{"formula": "cubic double perovskite TaAlSr2O6", "xc": "WC", "atomic volume [Å3/atom]": 11.8}
{"formula": "AgV2O6", "sg": "P-1, No. 2", "case": "at a pressure of 8 GPa", "xc": "PBEsol+U", "magnetic moment per atom [μB per atom]": 0.00}
{"formula": "Ti2VSi3C6", "sg": "P3m1, No. 156", "case": "at a pressure of 2 GPa", "xc": "WC", "density of states N(E) averaged over approximately EF ± 0.4 eV [states/eV per atom]": 0.305}
{"formula": "Ag3Re5", "sg": "Cmm2, No. 35", "xc": "PBEsol", "formation enthalpy [eV atom⁻¹]": 0.46}
{"formula": "Co3SrO4", "sg": "P4/mmm, No. 123", "xc": "PBEsol+DMFT", "calculated bandgap energy [eV]": 2.48}
{"formula": "tetragonal CHN", "sg": "I4mm", "case": "at 2 GPa", "xc": "PBEsol+D3", "conduction-band effective mass [m0]": 1.75}
{"formula": "Ti6Fe7", "sg": "R-3m", "xc": "PBEsol", "density ρ [g/cm³]": 6.833, "avg. NN distance rNN [Å]": 2.474, "cell parameter a [Å]": 4.688, "c-axis length [Å]": 25.98, "average Fe-site bond length (first coordination sphere) [Å]": 2.546}
{"formula": "AuAg2K3As2", "sg": "P2/c, No. 13", "xc": "HSE06", "density ρ [g/cm³]": 4.970, "avg. NN distance rNN [Å]": 2.885, "cell parameter a [Å]": 7.819, "b [Å]": 6.137, "c-axis length [Å]": 10.50, "β (conventional cell) [°]": 115.6}
{"formula": "C4N5S3", "sg": "P-1", "case": "at 1 GPa", "experimental value": "C4N5S3 (P-1) at ambient pressure: volume = 13.91 Å³/atom (293 K, diffraction)", "xc": "r2SCAN+D3(BJ)-ATM", "atomic volume [Å3/atom]": 12.9}
{"formula": "In2Au", "sg": "Pnma, No. 62", "case": "(010) in-plane biaxial strain of -2%", "xc": "r²SCAN", "remark": "doubtful", "E(ε) − E(0) [meV per atom]": 4.982}
{"formula": "NbRuCo2", "sg": "Amm2", "xc": "LDA", "density of states N(E) averaged over approximately EF ± 0.2 eV [states/eV per atom]": 1.173}
{"formula": "PbIn2O4", "sg": "Fd-3m", "xc": "MACE-MPA-0 (machine-learned potential)", "bulk modulus K [GPa]": 105}
{"formula": "PuB2C", "sg": "R-3m", "case": "+3% biaxial strain in the (10-10) plane", "xc": "PET-OMat-S (machine-learned potential)", "atomic volume [Å3/atom]": 11.7}
{"formula": "NiSc5", "sg": "P63/mmc, No. 194", "xc": "MACE-MPA-0 (machine-learned potential)", "bulk modulus K [GPa]": 47}
{"formula": "ordered SnTaTe0.25Se0.75", "sg": "I4mm, No. 107", "xc": "LDA", "atomic volume [Å3/atom]": 22.2}
{"formula": "CoTe", "sg": "I4/m, No. 87", "xc": "HSE12", "density of states N(E) averaged over approximately EF ± 0.2 eV [states/eV per atom]": 0.703}
{"formula": "K2CaI4", "sg": "C2/m, No. 12", "xc": "HSE06", "remark": "doubtful: it includes the strain energy of another functional's geometry", "formation enthalpy [eV atom⁻¹]": -1.74}
{"formula": "V2ScB6", "sg": "P6/mmm, No. 191", "case": "P6/mmm configuration, 42% heteroatomic pairs", "xc": "RPA@r2SCAN", "total energy minus that of the P6/mmm configuration in which 50% of pairs are unlike [meV per atom]": -12.51}
{"formula": "ZrNb2SeTe5", "sg": "P3m1, No. 156", "case": "(0001) in-plane biaxial strain of +2.4%", "xc": "rev-vdW-DF2", "density of states N(E) averaged over approximately EF ± 0.2 eV [states/eV per atom]": 0.697, "direction-averaged in-plane stress σip (positive for tension) [GPa]": 2.367}
{"formula": "Sn3Pu", "sg": "Pm-3m, No. 221", "xc": "LDA", "remark": "not the ground state", "θD from the mean sound velocity [K]": 225.8}
{"formula": "BaCaCo2O8", "sg": "C2", "xc": "PBEsol", "density of states N(E) averaged over approximately EF ± 0.4 eV [states/eV per atom]": 0.428, "spin polarization near the Fermi level [%]": -76.12, "largest atomic spin magnetic moment [μB]": 0.650}
{"formula": "Pb2Al2O5", "sg": "Immm", "xc": "r²SCAN", "atomic volume [Å3/atom]": 20.5}
{"formula": "TaSe2", "sg": "R3m", "case": "at 6 GPa", "xc": "optB88-vdW", "density of states N(E) averaged over approximately EF ± 0.2 eV [states/eV per atom]": 0.827, "mean Fermi velocity ⟨vF⟩ [10⁵ m/s]": 2.726}
{"formula": "AlB3N4", "sg": "Amm2, No. 38", "xc": "MS1", "formation enthalpy [eV atom⁻¹]": -0.98}
{"formula": "Li5PO", "sg": "P4/mmm", "xc": "PBEsol", "conduction-band effective mass [m0]": 0.49}
{"formula": "Cu2HgSnSe2S2", "sg": "Fmm2", "case": "+1.6% biaxial strain in the (001) plane", "xc": "HSE06", "calculated direct gap Eg,dir [eV]": 0.539}
{"formula": "W2HfSi2C5", "sg": "R3m, No. 160", "xc": "PET-OMAD-S (machine-learned potential)", "atomic volume [Å3/atom]": 12.3}
{"formula": "GaPtLaN", "sg": "P4/nmm, No. 129", "case": "uniaxial strain ∥ [100]: +2.4%, transverse dimensions constant", "xc": "PBEsol", "calculated bandgap energy [eV]": 0.00}
{"formula": "ordered AlSb0.5As0.5", "sg": "R-3m, No. 166", "xc": "PET-OMat-S (machine-learned potential)", "atomic volume [Å3/atom]": 27.6}
{"formula": "Ta2Lu3Y3O14", "sg": "C2, No. 5", "case": "+3.6% [010]/[001] shear strain", "xc": "HSE06@PBE", "calculated bandgap energy [eV]": 5.47}
{"formula": "NaC9H7O7", "sg": "P-1, No. 2", "case": "uniaxially strained by -0.5% along [001]", "xc": "LDA", "remark": "doubtful", "conduction-band effective mass [m0]": 8.41}
{"formula": "AgK2F3", "sg": "P-3m1, No. 164", "xc": "PET-MAD-S 1.6+D3(BJ) (machine-learned potential)", "remark": "without LO-TO splitting", "highest-frequency Γ mode without LO–TO splitting [cm⁻¹]": 295}